Compound, Space group, Case, Functional, Remark, Result, observed
Cs1 I6 Ta1, "C2/m, monoclinic", -, DFT (PBEsol), -, softest optical mode frequency at q = 0 (negative if unstable) 23.87 cm⁻¹, -
Pd3 Rh1, "Pmmn, orthorhombic", -, vdW-DF-cx, "doubtful: the run may have ended in a false, metastable or unconverged electronic or spin state", electronic DOS in a window of about ±0.2 eV centered on the Fermi energy 2.346 states/eV per atom; maximum local spin moment 0.000 Bohr magnetons, -
hexagonal Ni2In, P63/mmc, -, r2SCAN meta-GGA, -, E_f -0.01 eV per atom, -
Ca7 Ni4 Sr1, "P1, triclinic", (100)-plane biaxial strain: +1.5%, HSE06 hybrid DFT, -, electronic DOS in a window of about ±0.4 eV centered on the Fermi energy 0.559 states/eV per atom; ΔE vs. the undeformed cell 1.857 meV atom⁻¹; ⟨σ∥⟩ (tension positive) 0.623 GPa, -
C2N4O4S3, C2/c, -, r²SCAN+rVV10, -, calculated direct band gap 1.909 eV, -
tetragonal strontium nickel tungstate, -, uniaxial [001] strain of -2%, DFT (PBEsol), -, hole eff. mass (directional harmonic avg.) 0.705 m_0; maximum local spin moment 1.564 Bohr magnetons; ΔE vs. the undeformed cell 3.064 meV atom⁻¹; tension-positive uniaxial stress -4.050 GPa, "Sr2NiWO6 (I4/m): ordered moment = 1.9 μB (for Ni, give or take 0.2, at 1.5 K, by neutron diffraction, on a powder)"
Fe1 Hf1 Pd6, "P4/mmm, tetragonal", (001)-plane biaxial strain: -1.6%, DFT-LDA, -, ΔE vs. the undeformed cell 6.412 meV atom⁻¹; ⟨σ∥⟩ (tension positive) -4.686 GPa, -
Fe3 Mn3 Ni1 Pd1, "Cmcm, orthorhombic", -, DFT (PBEsol), -, magnetization M 2.04 μ_B/atom, -
MgVO3, Cmcm, -, PBEsol+SOC, -, calculated energy band gap 0.87 eV, -
VSeTe, P-3m1, -, HSE06+D3(BJ), -, magnetization M 0.35 μ_B/atom, -
Fe1 Ga5 Lu1, "P4/mmm, tetragonal", -, AM05, doubtful: it includes the strain energy of another functional's geometry, E_f -0.44 eV per atom, -
Mg1 S2 Sc2 Se2, "C2, monoclinic", -, DFT-LDA, -, calculated direct band gap 2.132 eV, -
C6H5NTe3, P21/m, at 1 GPa, rev-vdW-DF2, -, calculated energy band gap 0.00 eV, -
Mn1 Se3 V1, "P21/m, monoclinic", (001)-plane biaxial strain: +1.5%, r2SCAN meta-GGA, -, magnetization M 0.00 μ_B/atom, -
Ca2 Ga1 Li4 Zn3, "P-4m2, tetragonal", with the lattice vectors of Ca2Au4Zn3Ga, r2SCAN meta-GGA, -, calculated energy band gap 0.00 eV, -
Al1 In1 O4 Zn1, "R3m, rhombohedral", with the lattice vectors of InGaZnO4, B3LYP, -, calculated direct band gap 3.781 eV, -
Cd1 Li2 S2 Se2 Si1, "Fmm2, orthorhombic", -, BEEF-vdW, -, energy at which optical absorption first reaches 10 per micrometre 2.978 eV; reflectance at 589 nm 20.18 %; RI at 589 nm 2.631; imaginary refractive index (589 nm) 0.011; RI at 193 nm 2.381; imaginary refractive index (193 nm) 1.324, -
Pu1 Si3, "P4/mmm, tetragonal", -, r²SCAN-L, -, magnetization M 0.00 μ_B/atom, -
Al1 O6 P1 Sc2, "R3, rhombohedral", -, r2SCAN meta-GGA, doubtful, hole eff. mass (directional harmonic avg.) 2.057 m_0, -
Co6 Cu2 Fe1 Ni1, "Amm2, orthorhombic", -, DFT (PBEsol), -, magnetization M 1.25 μ_B/atom, -
Ca4AsS2Cl, I4/mmm, -, WC, -, softest optical mode frequency at q = 0 (negative if unstable) 100.5 cm⁻¹, -
Br4 Pb1 Tl2, "C2/m, monoclinic", -, DFT (PBEsol), -, volume per atom 34.7 A^3/atom, -
Ba1 Fe1 O6 Sc2, "R-3, rhombohedral", [0001]–[1-100] shear strain: +0.75%, CHGNet 0.3.0 (machine-learned potential), -, ΔE vs. the undeformed cell 0.066 meV atom⁻¹; σ_shear 0.189 GPa, -
Mn1 O3 Ti1, "R3c, rhombohedral", (0001)-plane biaxial strain: -2.4%, DFT (PBEsol), -, maximum local spin moment 3.930 Bohr magnetons; ΔE vs. the undeformed cell 11.32 meV atom⁻¹; ⟨σ∥⟩ (tension positive) -6.848 GPa, "unstrained Mn1 O3 Ti1 (R3c): ordered moment = 3.9 μB (for Mn, 2 K, neutron diffraction)"
Heusler MnPd2In, -, "(001) biaxial strain, ε∥ = +3%, ε⊥ = 0", DFT (PBEsol), -, electronic DOS in a window of about ±0.2 eV centered on the Fermi energy 0.498 states/eV per atom; average band velocity magnitude at EF 6.884 10⁵ m/s; near-EF spin polarization -22.42 %; maximum local spin moment 3.954 Bohr magnetons; magnetocrystalline anisotropy energy E_MCA (positive favors an easy axis) 0.012 meV atom⁻¹; magnetocrystalline anisotropy energy per unit volume (positive values favor an easy axis) 0.118 MJ/m³, "unstrained MnPd2In (Fm-3m): ordered moment = 4.3 μB (for Mn, by neutron diffraction)"
S2 Se2 Sn7 Te3, "C2/m, monoclinic", "+3% [100] uniaxial strain, lateral dimensions fixed", DFT (PBEsol), -, mean nearest-neighbour distance 2.942 Å; shortest Sn nearest-neighbour distance 2.853 Å; longest Sn bond length in the first coordination shell 3.432 Å, -
niobium dioxide (NbO2), "C2/m, monoclinic", -, vdW-DF-cx, -, electronic DOS in a window of about ±0.4 eV centered on the Fermi energy 0.289 states/eV per atom, -
NiAs-type magnesium telluride, -, (0001)-plane biaxial strain: +4.5%, M06-SX, -, volume per atom 27.7 A^3/atom, unstrained MgTe (P63mc): volume = 33.00 Å³/atom (diffraction)
Ag1 Cu1 In1 Sn1, "Pmm2, orthorhombic", -, r2SCAN meta-GGA, -, electronic DOS in a window of about ±0.2 eV centered on the Fermi energy 0.321 states/eV per atom, -
La1 Si2 Sr1 Zn2, "P-3m1, trigonal", -, sX-LDA, -, electronic DOS in a window of about ±0.2 eV centered on the Fermi energy 0.396 states/eV per atom, -
Bi2 Lu6 O1, "Fm-3m, cubic", -, AM05, -, electronic DOS in a window of about ±0.2 eV centered on the Fermi energy 1.115 states/eV per atom, -
Cs2CeCl6, Fm-3m, -, PET-OMat-S+D3(BJ) (machine-learned potential), -, softest optical mode frequency at q = 0 (negative if unstable) 29.61 cm⁻¹, -